With DFT-LDA, we obtain for A-lanthanum(III) oxide (under biaxial strain of -3% in the (0001) plane) a directionally averaged hole effective mass (harmonic mean) of 1.252 m0.

With LAK, we obtain for B2 RuZr (Pm3̄m) a cell volume per atom of 18.1 Å³/atom. As measured, it has a volume of 17.21 Å³/atom (diffraction).

With GGA-PBE, we obtain for tungsten(IV) oxide (P2₁/c) a mean W-site bond distance (CN = 7) of 2.090 Å.

With rigid-ion Morse (force field), we obtain for ordered Sn₀.₅Ge₀.₅O₂ (Cmmm) a cell volume per atom of 10.6 Å³/atom.